Compound, Symmetry, System, observed, Functional, Remark, Result
hexagonal Ge3 Ta2 Ti3, "P63/mcm, No. 193", -, -, r2SCAN, -, Δω = ω(compressed) − ω_0 of the highest Raman-active mode at 1% linear compression 15.9 cm-1
rhombohedral Ge1 K1 Sb1, "R3m, No. 160", -, -, r²SCAN+rVV10, -, bulk modulus B_0 31 GPa
Cd2AsBr, I-42d, -, -, r²SCAN+rVV10, -, density ρ 5.15 g cm⁻³; ΔE vs. competing phases 48 meV per atom; atomization energy per atom 2.24 eV/atom
tetragonal Be1 Ge2 N4 Zn1, "I-4, No. 82", -, -, r2SCAN, -, ΔE_f -0.5 eV/atom
orthorhombic Au1 Cs1 P1, "Cmce, No. 64", temperature: 300, -, Boltzmann equation in r²SCAN+rVV10, -, direction-averaged lattice thermal conductivity κ_L at room temperature from dispersion-corrected r2SCAN 1.85 W/(m K); lowest principal lattice thermal conductivity at room temperature from the phonon Boltzmann equation with r2SCAN force constants 0.92 W/(m K); max-to-min anisotropy ratio of the phonon thermal conductivity at room temperature from r²SCAN BTE calculations 2.75; r2SCAN BTE mode-averaged phonon linewidth normalized by frequency at room temperature 1.28 %; ratio of coherence conductivity κ_c to total lattice thermal conductivity κ_L at room temperature (BTE with the r2SCAN functional) 4.68 %
AuCdIn, R-3m, -, -, r2SCAN, -, density ρ 10.14 g cm⁻³; ΔE vs. competing phases -4 meV per atom; atomization energy per atom 2.56 eV/atom; D(E_F) 0.35 per eV per atom
monoclinic Cu10 Mn2 S7, "Cc, No. 9", -, -, HSE06, -, calculated min. direct gap 2.01 eV
tetragonal Nb5 Pb1 Ti2 Zr2, "P4/mmm, No. 123", -, -, r2SCAN, -, bulk modulus B_0 131 GPa
tetragonal Ir1 La1 Pt2 Si1, "P4mm, No. 99", -, -, r2SCAN, -, bulk resistivity at room temperature 13 μΩ cm
tetragonal Ga4 Sb2 Sn1 Te1, "I-42m, No. 121", -, -, Boltzmann equation in r²SCAN+rVV10, -, ratio of coherence conductivity κ_c to total lattice thermal conductivity κ_L at room temperature (BTE with the r2SCAN functional) 1.04 %; max-to-min anisotropy ratio of the phonon thermal conductivity at room temperature from r²SCAN BTE calculations 1.11; lowest principal lattice thermal conductivity at room temperature from the phonon Boltzmann equation with r2SCAN force constants 13.39 W/(m K); r2SCAN BTE mode-averaged phonon linewidth normalized by frequency at room temperature 0.74 %; Tr(κ_L)/3 at room temperature from DFT (r2SCAN) and the Boltzmann transport equation 14.39 W/(m K)
monoclinic N5 O2 Sc7, "C2/m, No. 12", pH: 7.4, -, "a Pourbaix diagram (r²SCAN, with tabulated energies of ions and oxides)", -, "energy above the Pourbaix hull at pH = 7.4 and E = 0.8 V 1.82 eV/atom; dissolved plus gaseous atom fraction on an O- and H-free basis (pH = 7.4, E = 0.8 V) 42 %; volume of oxygen-bearing solid decomposition products relative to the original volume at 0.8 V and pH 7.4 1.3"
KPrSnTe3, P3m1, (01-13) surface, -, r²SCAN+rVV10, -, E_surf 0.4 J/m²
monoclinic B8 Cr3 Tc1, "Pm, No. 6", spin-orbit: if heavy, -, r2SCAN, -, "lowest principal value of ρ_e-ph at room temperature from r2SCAN with any correction for spin-orbit interaction 10.71 μΩ cm; r2SCAN electrical resistivity anisotropy ratio (max/min, including any SOC correction) 1.62; Ziman resistivity ρ_e-ph at T = 77 K (r²SCAN plus SOC correction, if any) 0.75 μΩ cm; d ln ρ_e-ph/dT at room temperature (r2SCAN, SOC-corrected where applicable) 0.457 % per K; Drude relaxation time at room temperature (r2SCAN, with any spin-orbit correction) 16.9 fs; unscreened plasma frequency (r2SCAN, spin-orbit corrected where applicable) 4.49 eV"
cubic Be1 S2, "Pa-3, No. 205", -, -, HSE06, -, ΔE_f -0.5 eV/atom
rhombohedral Cs4 Sb10 Sn6 Zn7, "R3c, No. 161", -, -, HSE06, -, calculated VBM–CBM gap 0.6 eV
monoclinic B1 Cu1 F5, "C2/c, No. 15", -, -, r²SCAN+U+rVV10, -, frequency of the lowest-lying optical mode 21 cm-1
triclinic Al6 O12 W1, "P-1, No. 2", (101) surface, -, r2SCAN, -, VBM depth below vacuum 8.1 eV
orthorhombic BaNi2P4, -, "(110) surface, without spin polarization", -, r2SCAN, -, electron work function 2.8 eV
monoclinic ordered Sn0.125Ge0.875B3, "Cm, No. 8", -, -, "r²SCAN with the gap of HSE06, with independent particles", -, largest principal refractive index at 1550 nm 3.43
orthorhombic Cu1 Hf1 Si1, "Pnma, No. 62", gap: HSE06, -, "Meep, on PBEsol", -, two-pitch best-focus delta of the mask 7.2 nm; image contrast of the mask's dense lines 93.9 %
monoclinic Al1 Ca2 Ga1 Li2 N4, "P21, No. 4", -, -, the Bethe-Salpeter equation (on r²SCAN's bands), -, S_1 exciton binding energy (BSE) 0.292 eV; energy difference ΔE between the first non-dark singlet state and the lowest singlet state 0.000 meV; singlet–triplet exchange splitting of the lowest exciton 24.4 meV
CaY3CO3, Pm-3m, -, -, r2SCAN, -, ΔE_f -2.6 eV/atom
MgSc2AlZr2N6, C2/m, -, -, r2SCAN, -, modulus of rigidity 158 GPa; elastic modulus (E) 382 GPa
cubic Tc2 Ti1 V1, "Fm-3m, No. 225", spin-orbit: if heavy, -, anisotropic Eliashberg theory in r²SCAN, -, "superconducting transition temperature from anisotropic Eliashberg theory in r2SCAN, including any correction for spin-orbit coupling 0.7 K"
tetragonal Cd1 Cr1 Te2, "I-42d, No. 122", (102) surface, -, r2SCAN, -, electron work function 5.0 eV
Mg4P6N12Te, P1, (1-10) surface, -, r2SCAN, -, E_surf 1.2 J/m²
tetradymite-type Sb2Te2Se, -, -, "band gap 0.34 eV (296 K, optical transmission)", HSE06, without spin-orbit coupling, calculated VBM–CBM gap 0.3 eV
rhombohedral Ca1 O7 Pt3, "R-3, No. 148", -, -, r2SCAN, -, ΔE_f -1.1 eV/atom
monoclinic Fe1 K1 O4 Si1, "P21, No. 4", -, -, r²SCAN+U+rVV10, -, ΔE_f -2.4 eV/atom
monoclinic O5 Ti1 W1, "P21/c, No. 14", -, -, r²SCAN+U, -, static ε_r 34
trigonal Mo1 P2 S1 Si1, "P3m1, No. 156", temperature: 300, -, r²SCAN+rVV10, -, "phonon thermal conductivity κ_ph in the direction where it is highest, from the Boltzmann equation with r2SCAN at room temperature 74.70 W/(m K); directionally averaged lattice thermal conductivity κ_l at room temperature for a monoisotopic composition (Peierls–Boltzmann equation, r2SCAN) 56.12 W/(m K); Γ_4ph/Γ_total of heat-carrying phonons at room temperature (r2SCAN, BTE) 3.0 %; κ-weighted median phonon MFP (r2SCAN, BTE, 300 K) 130.6 nm; lattice thermal conductivity along the a axis at room temperature from the Boltzmann transport equation with r2SCAN 74.70 W/(m K); component of the lattice thermal conductivity tensor along b at room temperature (DFT-r2SCAN, BTE) 74.70 W/(m K)"
rhombohedral silica (SiO2), "R32, No. 155", -, SiO2 (amorphous): electronic permittivity 2.25, r2SCAN, -, electronic part of the relative permittivity (ε_el) 2.05; frequency of the lowest-lying optic mode at the zone centre 47 cm-1; highest phonon frequency at Γ with the non-analytical term correction 1247 cm-1; average frequency ω_avg of the polar lattice vibrations 531 cm-1